First-principles data

| compound | symmetry | system | functional | remark | result | experimental value |
|---|---|---|---|---|---|---|
| FeRhNi4 | Amm2 | - | optB86b-vdW+SOC | - | total magnetic moment per atom 1.02 μB per atom | - |
| Hf3NbC2Si2 | P3m1 | - | r2SCAN meta-GGA | - | formation energy from the elements -0.80 eV atom⁻¹ | - |
| SnAu2Cu3 | C2/m | -2% biaxial strain parallel to (010) | DFT-LDA | doubtful: it relaxed to a cell whose proportions differ from the given one's by over 8% | calculated band gap 0.00 eV | - |
| tetragonal Mn3Ge | - | - | r2SCAN meta-GGA | not the ground state; doubtful | unit-cell parameter a 3.677 Å; c-axis length 7.338 Å; mass density 7.948 g/cm^3; ⟨d_NN⟩ 2.597 Å | a = 3.816, c = 7.261 Å (tetragonal D0_22 Heusler) |